Formula; Space group; Theory; Remark; Formation enthalpy [eV per atom]; experiment
orthorhombic N6 Nb5 Zr1; Cmmm; SevenNet-0 (machine-learned potential); -; -1.1; -
trigonal Ga3 In1 Se2 Te2; P3m1; revPBE+D3(BJ); doubtful: it includes the strain energy of another functional's geometry; -0.4; -
trigonal Cl2 Hf1 Sr1; P3̄m1; PBEsol; -; -1.0; -
trigonal Hf1 O6 V2; P3̄m1; r2SCAN; doubtful: it includes the strain energy of another functional's geometry; -2.8; -
AgNaBr2; R-3m; rSCAN; doubtful: it includes the strain energy of another functional's geometry; -1.2; -
MnNbS4; P-6m2; PBE+D3(BJ); not the ground state; -0.9; -
Ru3IrO8; P2/m; MACE-MPA-0 (machine-learned potential); -; -1.1; -
Cd2Hg2STe3; Pm; PBE+D3(BJ); -; -0.2; -
CsCl-type PdIn; -; LDA; -; -0.5; formation enthalpy = -122.8 kJ/mol (powder, 320 K, liquid-tin solution calorimetry)
monoclinic Nb2 Re1 S8 Ta1; P2/m; LDA; doubtful: it includes the strain energy of another functional's geometry; -1.0; -
tetragonal Cr1 Se4 Tl2 Zn3; P4̄m2; rev-vdW-DF2; -; -0.2; -
tetragonal Ge1 Pd1 Ru5 Si5; P4mm; PBE; doubtful: it includes the strain energy of another functional's geometry; -0.4; -